{"compound": "TaNO", "space_group": "I4₁md, no. 109", "system": "under biaxial strain of -0.75% in the (001) plane", "method": "DFT-PBEsol", "lowest optical phonon frequency at Γ (imaginary shown as negative) [1/cm]": 101.6, "mean clamped-ion dielectric constant": 7.441, "polarization-averaged long-wavelength refractive index": 2.728}
{"compound": "Sc2ZnAl3", "space_group": "P63/mmc", "method": "PET-OMAD-S (machine-learned potential)", "B0 [GPa]": 82}
{"compound": "PbBrI", "space_group": "R3̄m, no. 166", "system": "under biaxial strain of -2% in the (0001) plane", "method": "HSE06+D3", "unit-cell edge length a [angstrom]": 4.449, "c-axis lattice parameter [angstrom]": 41.81, "D_calc [g/cm³]": 5.757, "average nearest-neighbor distance [angstrom]": 3.133, "minimum first-shell distance around I [angstrom]": 3.217, "distance from iodine to the furthest atom in its first coordination sphere [angstrom]": 3.217}
{"compound": "ReAg₈", "space_group": "I4/mmm, no. 139", "system": "at the lattice parameters of RePt₈", "method": "vdW-DF2", "total magnetic moment per atom [Bohr magnetons per atom]": 0.19}
{"compound": "Mg₂Os₂P", "space_group": "P4/mbm, no. 127", "method": "r2SCAN+SOC", "average DOS within approximately ±0.2 eV of the Fermi level [states/eV per atom]": 0.233}
{"compound": "Al₂SiSe", "space_group": "I4̄2d, no. 122", "method": "r2SCAN+D3(BJ)", "mean clamped-ion dielectric constant": 8.928, "polarization-averaged long-wavelength refractive index": 2.988}
{"compound": "WVSiGe₃", "space_group": "Cm, no. 8", "method": "rev-vdW-DF2", "average DOS within approximately ±0.2 eV of the Fermi level [states/eV per atom]": 0.376}
{"compound": "MgCd₃S₂Se₂", "space_group": "R3m, no. 160", "method": "DFT-r2SCAN", "CBM effective mass [mₑ]": 0.16}
{"compound": "Sn₂HfSiO₈", "space_group": "C2/m, no. 12", "method": "DFT-PBEsol", "B0 [GPa]": 213}
{"compound": "B₂NP", "space_group": "P3m1, no. 156", "method": "PBEsol on HSE06 bands + spin-orbit coupling", "remark": "doubtful", "300 K electron mobility averaged over x, y and z [cm² V⁻¹ s⁻¹]": 443.3, "300 K electron mobility parallel to the basal plane [cm² V⁻¹ s⁻¹]": 336.5, "directionally averaged electron mobility in the plane of the applied strain at T = 300 K [cm² V⁻¹ s⁻¹]": 496.7, "out-of-plane component of the electron mobility μn under in-plane strain (300 K) [cm² V⁻¹ s⁻¹]": 336.5, "directionally averaged hole mobility at 300 K [cm² V⁻¹ s⁻¹]": 435.5, "basal-plane μp at 300 K [cm² V⁻¹ s⁻¹]": 504.8}
{"compound": "Al₅BN₆", "space_group": "P31m, no. 157", "system": "uniaxially strained by +3% along [0001]", "method": "PET-OMat-S+D3(BJ) (machine-learned potential)", "atomic volume [Å³ per atom]": 9.7}
{"compound": "In₂BNP₂", "space_group": "Cm, no. 8", "method": "DFT-PBEsol", "Debye temperature ΘD from the average sound velocity [K]": 408.8}
{"compound": "CuPtSn8", "space_group": "C222", "method": "SevenNet-l3i5 (machine-learned potential)", "lowest optical phonon frequency at Γ (imaginary shown as negative) [1/cm]": 31.55}
{"compound": "zinc-blende SnGe", "system": "(001) in-plane biaxial strain of +4.5%, no out-of-plane cell relaxation", "method": "TM", "average DOS within approximately ±0.2 eV of the Fermi level [states/eV per atom]": 0.063, "strain energy Es [meV per atom]": 39.17, "mean in-plane normal stress in the tension-positive convention [GPa]": 4.595}
{"compound": "K2InBiI6", "space_group": "R-3", "method": "DFT-PBEsol", "ΔHf [eV atom⁻¹]": -1.03}
{"compound": "D022-Mn₃Ga", "space_group": "I4/mmm, no. 139", "system": "+2% uniaxial deformation along [001], cell otherwise fixed", "method": "r2SCAN+rVV10", "average DOS within approximately ±0.2 eV of the Fermi level [states/eV per atom]": 0.529, "⟨vF⟩ [10⁵ m/s]": 3.381, "degree of spin polarisation around EF [%]": -67.04, "maximum atom-resolved spin moment [μ_B]": 3.796, "strain energy Es [meV per atom]": 2.630, "uniaxial normal stress (compression negative) [GPa]": 3.189, "measured": "unstrained Mn3Ga (I4/mmm): ordered moment = 2 μB (powder, for Mn, neutron diffraction)"}
{"compound": "NiC₂N₂SeS", "space_group": "Cm, no. 8", "method": "r2SCAN+rVV10", "total magnetic moment per atom [Bohr magnetons per atom]": 0.29}
{"compound": "TiTa₂Sb", "space_group": "Ama2, no. 40", "method": "PET-OMat-S (machine-learned potential)", "ΔHf [eV atom⁻¹]": -0.20}
{"compound": "zinc-blende InP", "system": "[110]–[001] shear strain: +2.4%", "method": "DFT-PBEsol", "remark": "without LO-TO splitting", "ω_max(Γ) [1/cm]": 298, "measured": "unstrained InP (zinc blende, F-43m): highest zone-centre phonon = 305 cm⁻¹ (single crystal, 300 K, Raman scattering)"}
{"compound": "K2CdSiTe4", "space_group": "I-42m", "system": "+3.6% shear strain between [110] and [001]", "method": "DFT-PBEsol", "strain energy Es [meV per atom]": 1.048, "shear stress σs [GPa]": 0.297}
{"compound": "LaScGa2", "space_group": "P4/mmm", "system": "-0.5% uniaxial strain along [001]", "method": "DFT-HSE06", "calculated energy band gap [eV]": 0.00}
{"compound": "CoV₂O₆", "space_group": "C2/m, no. 12", "method": "DFT-r2SCAN", "atomic volume [Å³ per atom]": 12.8, "measured": "CoV2O6 (C2): volume = 11.12 Å³/atom (diffraction)"}
{"compound": "Cs₂RbIrO₆", "space_group": "Fm3̄m, no. 225", "method": "DFT-HSE06", "D_calc [g/cm³]": 5.395, "average nearest-neighbor distance [angstrom]": 2.222, "unit-cell edge length a [angstrom]": 9.234, "avg. NN distance at the Rb site (6 neighbors) [angstrom]": 2.782}
{"compound": "Mg₂Hg₂ZnS₅", "space_group": "Cm, no. 8", "method": "DFT-PBEsol", "ΔHf [eV atom⁻¹]": -0.80}
{"compound": "Na₂InGaH₄", "space_group": "Amm2, no. 38", "method": "DFT-r2SCAN", "directionally averaged hole effective mass (harmonic mean) [mₑ]": 0.246}
{"compound": "Sr₂HfSe₄", "space_group": "I4/mmm, no. 139", "method": "DFT-PBEsol", "ΔHf [eV atom⁻¹]": -1.61}
{"compound": "Sc₄Zn₃Ga", "space_group": "R3̄m, no. 166", "method": "PET-MAD-S 1.6 (machine-learned potential)", "ΔHf [eV atom⁻¹]": -0.50}
{"compound": "Zn2Hg4Se5Te", "space_group": "P3m1", "system": "+3% biaxial strain in the (10-10) plane, other dimensions held", "method": "DFT-PBEsol", "lowest optical phonon frequency at Γ (imaginary shown as negative) [1/cm]": 18.39}
{"compound": "CuCd2GaO4", "space_group": "I-42m", "method": "optB86b-vdW", "remark": "doubtful: it includes the strain energy of another functional's geometry", "ΔHf [eV atom⁻¹]": -1.23}
{"compound": "HfWPt₄", "space_group": "Pmmm, no. 47", "method": "DFT-PBEsol", "atomic volume [Å³ per atom]": 15.7}
{"compound": "La₃CuNi", "space_group": "Cmcm, no. 63", "method": "DFT-HSE06", "atomic volume [Å³ per atom]": 26.9}
{"compound": "CaPtSiN", "space_group": "P4/nmm, no. 129", "method": "DFT-HSE06", "ΔHf [eV atom⁻¹]": -1.10}